Simulation summary

compound & space group & case & method & remark & result & measured \\
\hline
galena (PbS) & - & (110) face, 6.4 Å film & PBE & - & work function Φ 4.29 eV & PbS (Fm-3m): work function 4.8 eV \\
monoclinic Mg$_{5}$Zn$_{2}$O$_{7}$ & C2/m, monoclinic & - & PBE & - & K$_{0}$ 156 GPa & - \\
monoclinic In$_{2}$GaSe$_{2}$S & Cm, monoclinic & - & PBE+D3(BJ) & - & length of lattice vector a 16.41 angstrom; b 3.883 angstrom; cell length c 12.11 angstrom; mass per unit volume 5.093 g/cm^3; average nearest-neighbor distance 2.531 angstrom; conventional unit-cell parameter β 124.2 deg & - \\
rhombohedral GaBSb$_{2}$ & R3m, rhombohedral & antimony-site germanium (Ge$_{Sb}$) (next to 1 B and 3 Ga), 25% Ge & r²SCAN & - & length of lattice vector a 3.883 angstrom; cell length c 19.98 angstrom; average of the 4 shortest interatomic distances from the doping site 2.355 angstrom; lattice volume change on a per-atom basis -6.951 % & - \\
Na4ZrCO6 & C2 & (100) surface, 9.3 Å film & HSE06@PBE & - & calculated E$_{g}$ 4.35 eV & - \\
trigonal VAlBi & P3$_{1}$12, trigonal & (0001) face, 4.8 Å film & vdW-DF-cx & - & surface energy per unit area 0.77 J/m2 & - \\
rhombohedral WSSe & R3m, rhombohedral & atomically thin sheet, 1 layer & LDA & - & reciprocal of the direction-averaged inverse hole effective mass 0.477 m₀ & - \\
tetragonal CaMnSi & P4/nmm, tetragonal & - & PBEsol & - & density of states N(E) averaged over approximately E$_{F}$ ± 0.4 eV 0.743 states/eV per atom; electron spin polarization in an energy window around E$_{F}$ -13.75 %; largest single-site spin moment (m$_{max}$) 1.867 μ_B & ordered moment 3.27 μB (powder, for Mn, neutron diffraction) \\
rhombohedral InSbTe$_{3}$ & R3m, rhombohedral & atomically thin sheet, 1 layer & LDA & - & E$_{f}$ -0.14 eV per atom & - \\
hexagonal CaCuP & P6$_{3}$/mmc, hexagonal & (11-20) face, 4.0 Å film & PBE & - & calculated E$_{g}$ 0.92 eV & CaCuP (hexagonal, planar Cu-P sheets, P63/mmc): band gap 0.9 eV (film, optical transmission and reflection) \\
orthorhombic YScIn$_{4}$Al$_{2}$N$_{8}$ & Fmm2, orthorhombic & - & PBEsol & doubtful: it includes the strain energy of another functional's geometry & enthalpy of mixing ΔH$_{mix}$ from the Pmm2 end members ScIn$_{2}$AlN$_{4}$ and YIn$_{2}$AlN$_{4}$ 2.168 meV atom⁻¹ & - \\
TiNbN2 & P-6m2 & (11-20) surface, 5.9 Å film & PBE & - & surface energy per unit area 2.49 J/m2 & - \\
tetragonal LaRhSi$_{3}$ & I4mm, tetragonal & (100) face, 8.5 Å film & PBEsol & - & average nearest-neighbor distance 2.514 angstrom; film thickness (nucleus to nucleus) 6.388 angstrom; closest atom–atom distance 2.296 angstrom & - \\
MnP-type PdSi & - & (100) face, 13.9 Å film & PBEsol & - & work function Φ 4.95 eV & - \\
LiAg2 & P-3m1 & - & PBE+D3 & - & mean atomic volume 16.0 Å3/atom & - \\
NaBiSeTe & R3m & - & PBE & without LO-TO splitting & top zone-centre optical mode 147 1/cm & - \\
Pt2CdIn3Zn2 & I4mm & - & PBE & - & calculated E$_{g}$ 0.00 eV & - \\
rhombohedral Ca$_{2}$Pd$_{3}$Ge & R-3m, rhombohedral & - & r²SCAN & - & length of lattice vector a 5.621 angstrom; cell length c 12.33 angstrom & a = 5.619, c = 12.167 Å (single crystal, single-crystal X-ray diffraction) \\
α-MoB$_{2}$ & P6/mmm, hexagonal & boron-site oxygen (O$_{B}$), 1 in 16 & r²SCAN & - & length of lattice vector a 3.043 angstrom; cell length c 3.343 angstrom; average of the 3 shortest interatomic distances from the doping site 1.782 angstrom; lattice volume change on a per-atom basis 2.042 % & - \\
Ga7P4As3 & R3 & - & HSE06@PBE & - & calculated maximum gap around the Fermi energy 2.103 eV; calculated E$_{LUMO}$ − E$_{HOMO}$ 2.103 eV & - \\
B1 RbBr & - & (110) face, 9.9 Å film & PBE0@PBE & - & electron affinity χ 1.13 eV & - \\
orthorhombic Ni$_{2}$Ge & Pnma, orthorhombic & germanium-site silicon (Si$_{Ge}$), 12.5% Si & PBE & - & density of states N(E) averaged over approximately E$_{F}$ ± 0.4 eV 0.487 states/eV per atom & - \\
orthorhombic NiPtAl$_{14}$ & Cmmm, orthorhombic & - & PBEsol & - & mean separation ⟨d⟩ between platinum and its 12 closest neighbors 2.754 angstrom & - \\
HfNbCN & R3m & Ta substituting for Nb, 1 in 7 & r²SCAN & - & density of states N(E) averaged over approximately E$_{F}$ ± 0.4 eV 0.296 states/eV per atom & - \\
BaSrZrTiO6 & Pmmm & - & SevenNet-0 (machine-learned potential) & - & K$_{0}$ 160 GPa & - \\
tetragonal Cd$_{2}$ZnTe$_{3}$ & I-4m2, tetragonal & (100) face, 4.6 Å film & PBE+D3(BJ) & doubtful: it includes the strain energy of another functional's geometry & surface energy per unit area 0.37 J/m2 & - \\
trigonal Sc$_{5}$AlN$_{6}$ & P31m, trigonal & - & PBE & doubtful: it includes the strain energy of another functional's geometry & E$_{f}$ -1.69 eV per atom & - \\
W3MoB8 & P3m1 & neutral Mo vacancy, 48-atom cell, from the pure elements & PET-OMat-S (machine-learned potential) & - & E$_{form}$ 2.82 eV & - \\
Li3Fe3TeO8 & R-3m & - & r²SCAN & doubtful & density of states N(E) averaged over approximately E$_{F}$ ± 0.4 eV 0.234 states/eV per atom; electron spin polarization in an energy window around E$_{F}$ -99.99 % & - \\
antipolar orthorhombic HfO$_{2}$ & - & - & PBE & - & calculated min. direct gap 4.059 eV & HfO2 (monoclinic, P21/c): smallest direct gap 5.61 eV (powder, 300 K, diffuse reflectance) \\
tetragonal LiScO$_{2}$ & P4$_{1}$2$_{1}$2, tetragonal & (001) face, 8.2 Å film & HSE06 & - & calculated E$_{g}$ 4.58 eV & - \\
rhombohedral CsRbH$_{2}$ & R-3m, rhombohedral & (11-20) face, 6.6 Å film & PBE & - & surface energy per unit area 0.23 J/m2 & - \\